Formula & Space group & Case & measured & Functional & Remark & Result \\
\hline
orthorhombic ScTaO₄ & Cmmm, #65 & -2% biaxial strain in the (100) plane & - & PBEsol & - & lattice parameter along the a axis 6.709 Å; b 6.715 Å; lattice constant c 3.050 Å; mass density 7.008 g cm⁻³; mean NN distance 1.987 Å; shortest Ta nearest-neighbour distance 1.959 Å \\
tetragonal Mg₃ZnO₄ & P4/mmm, #123 & -3.6% uniaxial strain along [001] & - & vdW-DF-cx & - & strain energy per atom 10.72 meV/atom; σ (uniaxial, tension positive) -10.52 GPa \\
tetragonal Sr₂TiSnO₆ & P4/mmm, #123 & at 7.5 GPa & - & r²SCAN & - & theoretical direct band gap 3.660 eV \\
orthorhombic ZrSe₂ & Pca2₁, #29 & - & - & PBEsol & - & average volume per atom 22.5 Å³ per atom \\
YTaO4 & P-4m2 & - & YTaO4 (C2/c): band gap 5.0 eV (transmittance) & GW (G0W0@PBE) & - & theoretical direct band gap 4.230 eV \\
trigonal Mo₂Se₃Te & P3m1, #156 & -1.6% biaxial strain in the (0001) plane & - & PBE+D3(BJ) & - & average volume per atom 20.2 Å³ per atom \\
orthorhombic Ti₂TaMoSi₄ & Pmm2, #25 & - & - & PBEsol & - & ΔH_f -0.46 eV per atom \\
TaNbO5 & P21/m & - & - & PBE & - & average volume per atom 14.1 Å³ per atom \\
Bi2RuAlO6 & P4/mmm & - & - & PET-OMat-S (machine-learned potential) & - & wavenumber of the lowest-lying optical phonon at the Brillouin zone centre (negative if imaginary) -187.5 cm⁻¹ \\
ZnSnN2 & P21/c & - & - & LDA & - & Voigt–Reuss–Hill shear modulus 56.37 GPa; aggregate Young's modulus Y (VRH) 150.0 GPa; relative energy E_rel (reference: Ima2 structure) -391.9 meV/atom; isotropic Poisson ratio (VRH) 0.330; aggregate compressional wave velocity V_P 5.883 km/s \\
SnHgSeTe & - & freestanding sheet, +2.25% biaxial strain in its plane & - & LDA & - & theoretical direct band gap 0.523 eV \\
monoclinic AuTaO₄ & P2/c, #13 & - & - & PBE & - & ⟨d_NN⟩ (Au site, 6-fold coordination) 2.243 Å \\
MgO & P4/nmm & - & MgO (Fm-3m): volume 9.34 Å³/atom (296 K, diffraction) & LDA & - & average volume per atom 15.1 Å³ per atom \\
PtSTe & P3m1 & at 1 GPa & - & r2SCAN+D3(BJ) & - & electronic density of states near the Fermi level (within about 0.2 eV) 0.223 states/eV per atom; mean carrier speed at the Fermi energy 4.655 10⁵ m/s \\
tetragonal Pb₂SeTe & P4mm, #99 & +0.5% uniaxial strain along [001] & - & r²SCAN & - & average strain perpendicular to the loading direction -0.055 % \\
monoclinic NaLi₂F₃ & P2/m, #10 & - & - & SevenNet-l3i5 (machine-learned potential) & - & average volume per atom 10.1 Å³ per atom \\
monoclinic Ge₃Si₃N₈ & C2, #5 & +1% biaxial strain in the (010) plane & - & LDA & doubtful & hole conductivity effective mass (directional harmonic mean) 1.407 m₀ \\
cubic LaPbAlNbO₆ & F-43m, #216 & -3% biaxial strain in the (001) plane & - & r²SCAN & - & mass density 7.948 g cm⁻³; mean NN distance 2.047 Å; shortest Al nearest-neighbour distance 1.832 Å; maximum first-shell Al–neighbour separation r_max 1.978 Å; (001) out-of-plane strain 3.242 % \\
Pt10Tl2AsP & Pmmm & - & - & PET-OMAD-S (machine-learned potential) & - & wavenumber of the lowest-lying optical phonon at the Brillouin zone centre (negative if imaginary) 52.65 cm⁻¹ \\
PbGe9 & Imm2 & - & - & GFN1-xTB (tight binding) & without LO-TO splitting & highest optical phonon frequency at Γ 224 cm⁻¹ \\
monoclinic RbSO₂F & P2₁/m, #11 & +2% biaxial strain in the (001) plane & - & LDA & doubtful & hole conductivity effective mass (directional harmonic mean) 4.221 m₀ \\
monoclinic Li₄AgF₅ & C2/m, #12 & +1.5% biaxial strain in the (001) plane & - & PBE & - & electron band mass 0.99 m₀ \\
WO3 & P-421m & +1.5% uniaxial strain along [110] & - & PBEsol & - & strain energy per atom 1.531 meV/atom; σ (uniaxial, tension positive) 2.326 GPa \\
Mo₄Se₇S & - & freestanding sheet, +1% biaxial strain in its plane & - & HSE06@PBE & doubtful & ionization energy 5.41 eV \\